First-principles data

Pb₂HfTiO₆ [Pmm2] was studied in SevenNet-l3i5 (machine-learned potential), where its lowest Γ-point phonon frequency excluding acoustic modes (imaginary reported as negative) equals -70.58 cm^-1.

ZrPtSe4 [P2/c] was studied in PBE+D3(BJ), where its lowest Γ-point phonon frequency excluding acoustic modes (imaginary reported as negative) equals -55.48 cm^-1.

Within LDA, LaAsO4 [I41/amd] (at 4 GPa) (remark: without LO-TO splitting) is found to have an ω_max(Γ) of 876 cm^-1.

NaAlTe₂ [I4/mcm] ((001) biaxial strain, ε = -0.5%) was studied in PBE, where its cell volume per atom equals 30.0 Å³/atom.

Sn₂ZrS₆ [P3̄m1] was studied in r2SCAN+D3(BJ), where its formation energy equals -1.01 eV/atom.

Measurements on ZrH2 (I4/mmm) find a volume of 9.25 Å³/atom (diffraction). Within r2SCAN, epsilon-zirconium(II) hydride is found to have a cell volume per atom of 9.1 Å³/atom.

MgZn₄O₅ [R3m] ((0001) biaxial strain, ε = -1.5%) was studied in PBEsol, where its cell volume per atom equals 11.6 Å³/atom.

KLaNb2O6 [P4/mmm] was studied in PBE, where its cell volume per atom equals 13.3 Å³/atom.